DFT results

| compound | space group | case | observed | method | remark | result |
|---|---|---|---|---|---|---|
| BiCdO₂Cl | I4mm, #107 | - | - | r²SCAN+rVV10 | - | theoretical density 7.33 g cm⁻³; crystal binding energy relative to isolated atoms 3.54 eV/atom |
| BaLu2Hf4S12 | C2/m | - | - | r²SCANh | - | mean atomic volume 26.1 Å3/atom |
| ZrVIr | Amm2, #38 | interstitial He atom | - | DFT (r2SCAN) | in a cell of 12 atoms | binding energy of a single interstitial He atom -2.77 eV; partial atomic volume of a single added He atom 4.6 Å^3 |
| Bi3Sc3Mo2Se10S3 | P312 | - | - | HSE06+D3 | - | mean atomic volume 23.1 Å3/atom |
| Ti₆TaC₇ | R3̄, #148 | - | - | DFT (r2SCAN) | - | G 209 GPa; Young modulus 499 GPa |
| Na₂CaGeO₄ | Pmn2₁, #31 | - | - | DFT (r2SCAN) | - | magnetic moment 0.00 Bohr magnetons per atom |
| TbPtGa | Pnma, #62 | - | - | DFT (r2SCAN) | - | ΔHf -1.22 eV/atom |
| Zn₇Ge(SH)₈Cl₈ | P1, #1 | - | - | DFT (r2SCAN) | - | separation between the STH level and the top of the valence band 1.94 eV; STH binding energy 0.75 eV |
| FeB-type YPt | - | (001) facet | - | DFT (r2SCAN) | - | E_vac − EF 3.18 eV |
| Na₃LiDy₄Pd₂₄O₃₂ | Imm2, #44 | - | - | DFT (r2SCAN) | 4f moments left out | magnetic moment 0.00 Bohr magnetons per atom |
| Ca₂CdAs₂ | Cmc2₁, #36 | - | volume = 25.44 Å³/atom (296 K, diffraction) | DFT (r2SCAN) | - | mean atomic volume 25.5 Å3/atom |
| KAg₃Au₂ | P6/mmm, #191 | - | - | DFT (r2SCAN) | - | ΔHf -0.14 eV/atom |